Computed values

formula & symmetry & method & result & lab value \\
\hline
Co$_2$Fe$_3$Nb(PO$_4$)$_6$ & R3, no. 146 & r2SCAN+U & heat of formation -2.28 eV per atom & - \\
Sc$_2$Ru$_3$Al$_2$ & C2/m, no. 12 & DFT-r2SCAN & ⟨V$_{Bader}$⟩(Sc) 10.0 Å3; ⟨V$_{Bader}$⟩(Ru) 23.7 Å3; ⟨V$_{Bader}$⟩(Al) 9.1 Å3 & - \\
tricopper silicide & C2/m, no. 12 & DFT-r2SCAN & maximum ρλ over the transport axes 10.9 ×10⁻¹⁶ Ω m² & - \\
MgZn4O5 & P3m1 & DFT-HSE06 & computed smallest valence-to-conduction band separation at the same k-point 2.73 eV; computed E$_g$ (with SOC) 2.71 eV & Mg0.2Zn0.8O (wurtzite, P63mc): band gap = 3.58 eV (film, 300 K, UV-Vis transmittance and reflectance); Zn0.8Mg0.2O (alloy, Fm-3m): smallest direct gap = 4.73 eV (film, abstract says band gap) \\